Calculated properties

ordered Zn0.5Hg0.5Te (R3m), (11-20) surface plane, 11.3 Å thick film | DFT-PBE | EA: 4.25 eV
RbAu3Se2 (P-3m1) | DFT-PBE | lattice parameter a: 6.284 Å | lattice constant c: 5.634 Å [expt.: a = 6.112 Å (single crystal, single-crystal diffraction)]
ordered ScZnAl0.5In0.5O4 (Cm) | DFT-PBE (remark: doubtful: it includes the strain energy of another functional's geometry) | excess enthalpy over a mechanical mixture of R3m ScZnInO4 and R3m ScZnAlO4: -10.76 meV per atom
WGeSi (C2/m) | DFT-r2SCAN | mean density of states in a window of roughly ±0.2 eV centred on EF: 0.112 states/eV per atom
CaMgO4 (P2_1/c), neutral Ca on the Mg site (Ca_Mg), calculated in a cell of 24 atoms | HSE06@PBE | calculated widest band gap in the vicinity of the Fermi level: 5.654 eV | calculated HOMO-LUMO gap: 5.654 eV
silica (SiO2) (I4_1/amd), B on the Si site (B_Si), 1 in every 10 substituted | PBE+D3 | net spin magnetic moment per cell: 0.990 μB | maximum local spin moment: 0.226 μB
InGaSe2 (P-6m2), Pb substituting for In, 1 in 8 | r²SCAN+D3(BJ) (remark: doubtful: the moment doesn't fit the electron count, so bands are partly filled on this k-mesh) | calculated HOMO-LUMO gap: 0.000 eV
platinum disulfide (PtS2), neutral S on the Pt site (S_Pt) in a sheet, 36-atom simulation cell, biaxially strained in-plane by +2% | DFT-PBEsol | thickness between the outermost atoms: 2.465 Å | average outward breathing displacement of the defect's nearest neighbours: 0.071 Å | largest displacement of a host atom: 0.075 Å
Mo3CoB3 (Cmcm) | DFT-PBEsol | calculated electronic band gap: 0.00 eV
GeCSi6 (Cm) | DFT-PBE | mean density of states in a window of roughly ±0.4 eV centred on EF: 0.053 states/eV per atom
delafossite CuRhO2 (R-3m), (10-10) surface plane, 4.4 Å thick film | DFT-PBE | work function: 5.54 eV
Al4GeO8 (C2/m), neutral Al monovacancy (V_Al) (4-fold site), calculated in a cell of 26 atoms | mBJ | net spin magnetic moment per cell: 3 μB | maximum local spin moment: 0.789 μB
Rb2CaSnCl6 (R3), neutral Rb monovacancy (V_Rb) (site 1 of 2), calculated in a cell of 30 atoms | DFT-PBEsol | net spin magnetic moment per cell: 1 μB | maximum local spin moment: 0.299 μB
Si2GeC (P-4m2) | PET-OMAD-S (machine-learned potential) (remark: doubtful: the cell and its end members may not have kept one structure) | excess enthalpy over a mechanical mixture of F-43m SiC and F-43m SiGe: 369.3 meV per atom
ZrSSe (P-6m2), neutral Se monovacancy (V_Se), calculated in a cell of 24 atoms | PBE+D3(BJ) | average outward breathing displacement of the defect's nearest neighbours: 0.228 Å | largest displacement of a host atom: 0.528 Å
titanium monosilicide (TiSi) (Cmmm), (010) surface plane, 6.2 Å thick film | PET-OMat-S (machine-learned potential) | surface formation energy: 1.02 J/m^2